Calculated properties

KMgAs in P4/nmm by r²SCAN+rVV10 → computed band gap 1.8 eV
AgAl3As2Te2 in C2, No. 5 by HSE06 with spin-orbit coupling → computed band gap 1.7 eV
PdS2 in C2/c by hybrid DFT (HSE06) → computed band gap 1.1 eV; vs experiment: PdS2 (Pbca): band gap = 0.7 eV
PuSbTe in P4/nmm, No. 129 by DFT (r2SCAN) → computed band gap 0.0 eV